Calculations on YRh₂B (P6₂22, hexagonal) with r2SCAN yield a mass per unit volume of 8.23 g cm⁻³, an E_hull (compound itself excluded from the hull) of 39 meV per atom, a cohesive energy Ec of 6.07 eV/atom and a total DOS at the Fermi energy of 0.50 per eV per atom. With HSE06 under pressure (with r2SCAN's cells and pressures), we obtain for Rb₂MgCdBr₆ (P4/m, tetragonal) a derivative of the minimum direct HSE06 bandgap with respect to ln V of -4.41 eV. With r2SCAN+rVV10, we obtain for RbSn₃As₃ (Pnma, orthorhombic) a formation energy per atom of -0.33 eV/atom. With r2SCAN+rVV10, we obtain for NaFeSe₂ (Fdd2, orthorhombic) a formation energy per atom of -0.74 eV/atom. With r2SCAN, we obtain for YCoSn (Pnma) a formation energy per atom of -0.50 eV/atom. With PBE, we obtain for NaMnP (P4/nmm, tetragonal) a mass per unit volume of 3.34 g cm⁻³, an E_hull (compound itself excluded from the hull) of -19 meV per atom and a cohesive energy Ec of 3.31 eV/atom. Experimentally, NaMnP (P4/nmm) has a density of 3.13 g/cm³ (Cu2Sb type, measured density). With r2SCAN, we obtain for ScVBO4 (Pnma) a mass per unit volume of 4.10 g cm⁻³, an E_hull (compound itself excluded from the hull) of 13 meV per atom and a cohesive energy Ec of 6.75 eV/atom. Calculations on Ba₂YAsO₆ (Fm3̄m, cubic) with r2SCAN yield an atomic volume of 13.8 Å^3/atom. Calculations on HSi₂O₃Br (P1, triclinic) with rev-vdW-DF2 yield a formation energy per atom of -1.95 eV/atom. With r2SCAN+U, we obtain for Cd₂MnWO₆ (R3, rhombohedral) an atomic volume of 12.5 Å^3/atom. With r2SCAN+rVV10, we obtain for Ta₃WC₃ (R3m, rhombohedral) a magnetic moment per atom of 0.00 μB per atom. With r2SCAN, we obtain for Mg₃H(BH₄)₅ (Cc, monoclinic) a magnetic moment per atom of 0.00 μB per atom. Calculations on SrCr₂O₄ (P2/c, monoclinic) with r2SCAN+U yield a formation energy per atom of -2.64 eV/atom. Calculations on LiCaNi2P2 (P-3m1) with r2SCAN yield an atomic volume of 14.3 Å^3/atom. Calculations on Mn₃O₂F₂ (P4̄m2, tetragonal) with r2SCAN+U yield a calculated lowest direct bandgap of 1.61 eV. With r2SCAN, we obtain for Zr₂Tl (I4/mcm, tetragonal) a formation energy per atom of -0.08 eV/atom. Calculations on Sc2Pt2In (P4/mbm) with PBE yield an atomic volume of 19.4 Å^3/atom. With r2SCAN, we obtain for FePd₃H₄ (Pm3̄m, cubic) an atomic volume of 8.4 Å^3/atom. Calculations on Rb2MnF5 (I4mm) with r2SCAN+U yield a formation energy per atom of -2.91 eV/atom. Calculations on PrSbTe (Pnma) with PBE yield a mass per unit volume of 7.00 g cm⁻³, an E_hull (compound itself excluded from the hull) of -88 meV per atom and a total DOS at the Fermi energy of 0.17 per eV per atom. With r2SCAN, we obtain for Ag₂RaSnS₄ (I4̄2m, tetragonal) a formation energy per atom of -0.90 eV/atom. Calculations on RbCoO2 (I-42d) (transition: Néel) with r2SCAN+rVV10 fit to orders yield a Weiss temperature θ from a fit to spin-configuration energies of -1331 K, a magnon bandwidth from energy mapping of 167 meV and a magnon velocity vm by energy-mapping analysis of 52.9 km/s. Calculations on LiGaI₃ (P2₁/m, monoclinic) with PBE yield a magnetic moment per atom of 0.00 μB per atom. Calculations on KFeO₂ (Fd3̄m, cubic) with r2SCAN+U yield a formation energy per atom of -1.64 eV/atom. Experimentally, KFeO2 (Pbca) has a formation enthalpy of -691 kJ/mol (298 K, thermochemical tables).